GW (G0W0 from PBE) run on FeSi-type RuSi [P213, #198], 3 GPa (remark: doubtful: the step to a band edge, which was taken from another method's bands, may not hold here) finished: calculated bandgap = 0.36 eV; vs measured: RuSi (P213) at ambient pressure: band gap 0.26 eV (electrical transport)
GGA-PBE run on LiSr3SbO6 [R-3c, #167] finished: calculated bandgap = 3.18 eV
AM05 run on MoTe2, 2D slab finished: calculated bandgap = 1.13 eV
GGA-PBEsol run on La2TaNbO8 [P2] finished: calculated bandgap = 3.49 eV
PBE0 run on Ba3HfTi2O9 [Cmm2, #35] finished: calculated bandgap = 4.51 eV
HSE06@PBE run on ordered Al0.5Ga1.5O3 [R3, #146] finished: calculated bandgap = 4.71 eV; vs measured: Al0.5Ga1.5O3 (alloy, monoclinic beta, C2/m): band gap 5.15 eV (film, XPS energy loss onset)
r²SCAN run on NbWMoSi6 [Imm2, #44] finished: calculated bandgap = 0.00 eV
rev-vdW-DF2 run on Cr2PBr2I [Pmm2, #25], under +1.5% shear between [100] and [001] finished: calculated bandgap = 0.00 eV
GGA-PBE run on ordered RbCdCl1.5I1.5 [P-4m2, #115], at the lattice parameters of Cs2Cd2Cl3I3 finished: calculated bandgap = 0.33 eV
SCAN run on zinc-blende GaSb finished: calculated bandgap = 0.00 eV; vs measured: band gap 0.7 eV (ZnS type, 298 K)
GLLB-SC run on WMoS2Se2 [P-6m2], +1% uniaxial strain along [1-100] finished: calculated bandgap = 0.64 eV; vs measured: WMoS2Se2 (alloy, P63/mmc): optical gap 1.74 eV (nanostructure, UV-Vis absorbance)
GLLB-SC run on ordered CuAl0.25Ga0.75O2 [P-3m1, #164] finished: calculated bandgap = 2.09 eV
r²SCAN run on LaThRu6B4 [P6/mmm, #191], -2% biaxial strain parallel to (10-10) finished: calculated bandgap = 0.00 eV
r²SCAN run on ordered PtS0.75Se0.75Te0.5 [Pm, #6], +1.6% [010] uniaxial strain, lateral dimensions fixed finished: calculated bandgap = 0.00 eV
HSE06@PBE run on In4AlP5 [Imm2], -1.6% biaxial strain in the (100) plane finished: calculated bandgap = 1.63 eV; vs measured: Al0.2In0.8P (P63mc): band gap 1.8 eV (nanostructure, 300 K, broad cathodoluminescence peak assigned to the shell)
GGA-PBE run on Ga3P2As [C222, #21] finished: calculated bandgap = 1.06 eV